Computed values

Calculations on NbRuCo (P63/mmc) with MACE-MPA-0 (machine-learned potential) yield an elastic stiffness coefficient c44 of 95.55 GPa, a VRH Poisson's ratio of 0.312, a polycrystalline longitudinal sound velocity of 6.456 km/s, a transverse elastic wave velocity in the polycrystal of 3.372 km/s and an elastic-constant Debye temperature TD of 465.1 K. With PET-OMat-S (machine-learned potential), we obtain for MnFe2CoNi2 (P4mm) an elastic stiffness coefficient c44 of 133.0 GPa, a VRH Poisson's ratio of 0.218, a polycrystalline longitudinal sound velocity of 5.478 km/s, a transverse elastic wave velocity in the polycrystal of 3.288 km/s and an elastic-constant Debye temperature TD of 486.9 K. With PET-OMAD-S (machine-learned potential), we obtain for Ta5Rh (P4/mmm) an elastic stiffness coefficient c44 of 63.90 GPa, a VRH Poisson's ratio of 0.384, a polycrystalline longitudinal sound velocity of 4.021 km/s, a transverse elastic wave velocity in the polycrystal of 1.746 km/s and an elastic-constant Debye temperature TD of 228.6 K. Calculations on zinc telluride (P4/nmm) with r²SCAN+rVV10 yield an elastic stiffness coefficient c44 of 13.45 GPa and a VRH Poisson's ratio of 0.231. Experimentally, ZnTe (F-43m) has a Poisson's ratio of 0.3 (isotropic average of measured elastic constants). Calculations on Cs2PdH4 (I4/mmm) with HISS yield an elastic stiffness coefficient c44 of 5.21 GPa, a VRH Poisson's ratio of 0.314, a polycrystalline longitudinal sound velocity of 2.332 km/s, a transverse elastic wave velocity in the polycrystal of 1.214 km/s and an elastic-constant Debye temperature TD of 138.7 K. With EAM (force field), we obtain for Co2PdNi (P-6m2) an elastic stiffness coefficient c44 of 56.24 GPa, a VRH Poisson's ratio of 0.343, a polycrystalline longitudinal sound velocity of 5.130 km/s, a transverse elastic wave velocity in the polycrystal of 2.509 km/s and an elastic-constant Debye temperature TD of 364.6 K. With PET-OMat-S+D3(BJ) (machine-learned potential), we obtain for Sc2VAsO8 (I-4m2) an elastic stiffness coefficient c44 of 49.44 GPa, a frequency of the highest optical mode at Γ in the computed cell of 904.5 cm-1, a VRH Poisson's ratio of 0.332, a polycrystalline longitudinal sound velocity of 7.572 km/s, a transverse elastic wave velocity in the polycrystal of 3.796 km/s and an elastic-constant Debye temperature TD of 555.9 K. With MACE-MPA-0 (machine-learned potential), we obtain for Ti3CN2 (P4/nmm) an elastic stiffness coefficient c44 of 160.4 GPa, a VRH Poisson's ratio of 0.215, a polycrystalline longitudinal sound velocity of 9.928 km/s, a transverse elastic wave velocity in the polycrystal of 5.983 km/s and an elastic-constant Debye temperature TD of 920.5 K.